Simulation summary

Compound & Symmetry & Case & Functional & Electron-phonon coupling λ & experiment \\
\hline
MgPd$_{2}$In$_{3}$ & #63 & - & linear response in r²SCAN & 0.19 & - \\
In$_{3}$Se$_{2}$S$_{2}$ & #12 & - & linear response in r²SCAN & 0.66 & - \\
Sc$_{3}$Ni$_{2}$Si$_{3}$ & #63 & - & linear response in r²SCAN & 0.23 & - \\
Au$_{2}$HgIn$_{2}$Sn & #160 & - & linear response in r²SCAN & 0.59 & - \\
Mg$_{3}$ZnN & #221 & - & linear response in r²SCAN & 0.39 & - \\
Zr$_{2}$SnC MAX phase & #194 & - & linear response in r²SCAN & 0.36 & - \\
rock-salt ScS & Fm-3m & - & linear response in PBEsol & 0.72 & electron–phonon coupling constant = 0.61 (rocksalt, ceramic, by McMillan's formula, specific heat with McMillan formula) \\
ScTi2N2 & Immm & - & linear response in r²SCAN & 0.53 & - \\
Sc$_{4}$TiN$_{5}$ & #12 & spin-orbit: if heavy & linear response in r²SCAN & 0.29 & - \\
YCuAs2 & P4/nmm & - & linear response in PBEsol & 0.38 & - \\
Zr$_{3}$Co$_{3}$In & #63 & - & linear response in PBEsol & 0.48 & - \\
La$_{3}$Au$_{8}$Al$_{3}$ & #12 & - & linear response in r²SCAN & 0.51 & - \\
Zr$_{3}$Mo$_{3}$P$_{2}$N & #189 & - & linear response in r²SCAN & 0.43 & - \\
NaZnGe & #44 & - & linear response in PBEsol & 0.75 & - \\
Er4CdS2 & Cmcm & - & linear response in r²SCAN & 0.40 & - \\
Zr$_{6}$CoAs$_{2}$ & #189 & - & linear response in r²SCAN & 0.52 & - \\
YZrN$_{2}$ & #166 & - & linear response in r²SCAN & 0.46 & - \\
TiMoB & Cmcm & - & linear response in r²SCAN & 0.29 & - \\
NiZnAl$_{4}$ & #141 & - & linear response in r²SCAN & 0.31 & - \\
NaCl-type LaSe & - & - & linear response in r²SCAN & 0.46 & electron–phonon coupling constant = 0.42 (by McMillan's formula, quoted in Table S2 with specific-heat data) \\
Na$_{3}$BaGe$_{3}$ & #12 & spin-orbit: if heavy & linear response in r²SCAN & 0.254 & - \\
Ti$_{3}$GaC$_{2}$ MAX phase & - & - & linear response in r²SCAN & 0.23 & - \\
NbMoGaC & P-3m1 & - & linear response in r²SCAN & 0.72 & - \\
Ni$_{3}$Si$_{4}$ & #166 & - & linear response in r²SCAN & 0.45 & - \\